DFT results

Bi2Ge2O7 in C2/m | r2SCAN meta-GGA | net moment 0.00 μB/atom
Sb2Se2S in Pnma | DD-r²SCANH with spin-orbit coupling | calculated band gap 1.50 eV; vs measured: Sb2Se2S (alloy, Pnma): band gap 1.25 eV (nanostructure, optical absorption)
LaNiAl4 in Pmma | r2SCAN meta-GGA | energy of formation -0.51 eV/atom
LiPd3Si2 in P21/m, (102) surface | r2SCAN meta-GGA (remark: perhaps lowered by a distortion) | surface energy 1.00 J/m2
CaLaMnNbO6 in Pc, neutral oxygen vacancy (V_{O}) | r2SCAN meta-GGA | change of the net moment by a vacancy 0.00 μB
Ag2GeTe2Se in Cmc21 | a search for surface states (r²SCAN+rVV10) | calculated reach of empty surface states into the gap 0.00 eV | calculated reach of filled surface states into the gap 0.00 eV | calculated part of the gap that surface states fill 0.00 eV
CdIn2SiAs4 in I-42m | r²SCAN+rVV10 | bulk modulus 65 GPa
Ni3Si4 in Pnma | r2SCAN meta-GGA | energy of formation -0.31 eV/atom
Sc2NiSi2 in C2/m | r²SCAN+rVV10 | bulk modulus 127 GPa
TlBiS2 in R-3m | r2SCAN meta-GGA | energy of formation -0.49 eV/atom
YPd2Ge in Pnma | r2SCAN meta-GGA | mean energy of a set of vacancies 1.37 eV
Mg2SnGeN4 in Pmn21 | HSE06 hybrid DFT | calculated band gap 2.72 eV
Sc3SbO6 in R-3 | r2SCAN meta-GGA | volume 12.9 Å³/atom
ScSbSe3 in Pnma | DD-RSH-CAM with spin-orbit coupling | calculated band gap 1.70 eV
Sc3MgC4 in Immm | r2SCAN meta-GGA | energy of formation -0.46 eV/atom
Ca2PtN2 in C2/m | r²SCAN+rVV10 | density 6.92 g/cm³ | energy above competing phases 123 meV/atom | cohesive energy 4.79 eV/atom
CaMn2F6 in P-31m | r2SCAN meta-GGA | bulk modulus 76 GPa
MgMo2O4 in Fd-3m | r²SCAN+U | energy of formation -2.25 eV/atom
Sc5PS4 in Immm | r2SCAN meta-GGA | phonon-limited resistivity at 300 K 25.8 μΩ cm
GaTi8N4 in I4/m | r2SCAN meta-GGA | shear modulus 74 GPa | Young's modulus 196 GPa
Pr2PdZn16 in R3m, (0001) slab, another cut | r2SCAN meta-GGA | surface energy 1.16 J/m2
HeBa3In2O6 in I4/mmm | r²SCAN+rVV10 | density 6.43 g/cm³ | energy above competing phases 43 meV/atom | cohesive energy 4.65 eV/atom
CdSnSbP in Cc | r²SCAN+rVV10 | volume 29.4 Å³/atom
La3Mg4Si4 in Immm | r2SCAN meta-GGA | mean energy of a set of vacancies 1.16 eV
LiPbCoO4 in Imma | r²SCAN+U | net moment 0.00 μB/atom
V2Te2O9 in Fdd2 | HSE06 hybrid DFT | calculated band gap 3.50 eV; vs measured: band gap 2.0 eV (single crystal, absorption edge)
Y2Sc3Pd4Si6 in Immm, (123) surface | r2SCAN meta-GGA | surface energy 1.43 J/m2
Ga3AlP4 in P-43m, germanium incorporated on the phosphorus sublattice (Ge_{P}) | r²SCAN, against HSE06's band edges | defect's donor level, below the conduction-band bottom 2.09 eV | defect's acceptor level, above the valence-band top 0.57 eV | defect's deepest level, from the nearer band edge 0.57 eV
K2DyCl5 in Pnma | r²SCAN+rVV10 (remark: 4f moments left out) | net moment 0.00 μB/atom
CuV2O6 in P-1 | r²SCANh | calculated least direct gap 3.08 eV | density 3.93 g/cm³ | energy above competing phases -4 meV/atom
cuprite-type Ag2O | r²SCAN+rVV10 | density 7.28 g/cm³ | cohesive energy 3.19 eV/atom; vs measured: density 7.1 g/cm³ (293 to 298 K), cohesive energy 2.92 eV per atom (heats of formation)
NaAg3O2 in Ibam | HSE06 hybrid DFT | calculated band gap 1.78 eV